First-principles data

RuTlO3 [R-3]; HSE; volume 19 Å³/atom
TiZnN2 [Pmc2_1]; r²SCAN; volume 12 Å³/atom
InPdLu [P-62m], NM calculation; r²SCAN; volume 21 Å³/atom
Bi2NiMn2 [P-4m2]; r²SCAN; volume 21 Å³/atom
SnCaN2 [R-3m]; GGA-PBE; volume 13 Å³/atom
Ni2Lu [Imma]; r²SCAN; volume 16 Å³/atom; vs experimental value: Ni2Lu (Fd-3m): volume 14.69 Å³/atom (diffraction)
BiAg2Ba2Sb [P-6m2]; HSE; volume 33 Å³/atom
SnCs4O4 [C2/c]; GGA-PBE; volume 27 Å³/atom; vs experimental value: SnCs4O4 (P21/c): volume 25.88 Å³/atom (diffraction)
FeCoRbF7 [Pc]; r2SCAN+U; volume 14 Å³/atom
Sr3Li4Ge2N6 [C2/m]; GGA-PBE; volume 13 Å³/atom; vs experimental value: volume 12.94 Å³/atom (diffraction)
BiPd3 [P6_3/mmc]; r²SCAN; volume 17 Å³/atom
baddeleyite TiO2; r²SCAN; volume 10 Å³/atom; vs experimental value: volume 8.68 Å³/atom (diffraction)
Li3K4As7Te7O42 [P3]; r2SCAN+rVV10; volume 14 Å³/atom
TlRh2Mg [P4/mmm]; r²SCAN; volume 16 Å³/atom
Co4Be3As [Im-3m]; r²SCAN; volume 9 Å³/atom
AgLi2P [P6_3/mmc]; r2SCAN+rVV10; volume 17 Å³/atom
Al2CsF7 [Cmcm]; r2SCAN+rVV10; volume 14 Å³/atom
TaTiLuO6 [Pna2_1]; r²SCAN; volume 11 Å³/atom
Mn3P4 [C2/m]; r²SCAN; volume 14 Å³/atom
MnLiF4 [P1]; r2SCAN+U; volume 19 Å³/atom
Al4Fe8Hf [I4/mmm]; r²SCAN; volume 13 Å³/atom
Fe2LiCs2S4 [C2]; r²SCAN; volume 26 Å³/atom
Ga4NiGd [Cmcm]; r2SCAN+rVV10; volume 17 Å³/atom
Be2SrP2 [I4/mmm]; HSEsol; volume 16 Å³/atom